First-principles data

Experiment gives Ni (Fm-3m) a volume of 10.94 Å³/atom (diffraction). According to PBEsol, cubic nickel (Fm-3m, #225) has a volume of 10 Å³ per atom.
At the LDA level, orthorhombic Al2ScYN4 (Pmm2, #25) shows a volume of 10 Å³ per atom.
Measurements on NbN (Fm-3m) find a volume of 10.47 Å³/atom (diffraction). According to PET-OMat-S (machine-learned potential), tetragonal niobium(III) nitride (I4_1md, #109) has a volume of 11 Å³ per atom.
At the MACE-MPA-0+D3(BJ) (machine-learned potential) level, monoclinic YLuO3 (C2/m, #12) shows a volume of 13 Å³ per atom.
According to rigid-ion Morse (force field), rhombohedral ordered Mg0.5Zn0.5Si0.5Ge0.5O3 (R3, #146) has a volume of 9 Å³ per atom.
At the r2SCAN level, monoclinic NbTaTiSi6 (P2, #3) shows a volume of 14 Å³ per atom.
According to LDA, monoclinic BiSbS3 (C2/m, #12) has a volume of 23 Å³ per atom.
At the rev-vdW-DF2 level, trigonal ordered W0.5Mo0.5Se0.5Te1.5 (P3m1, #156) shows a volume of 24 Å³ per atom.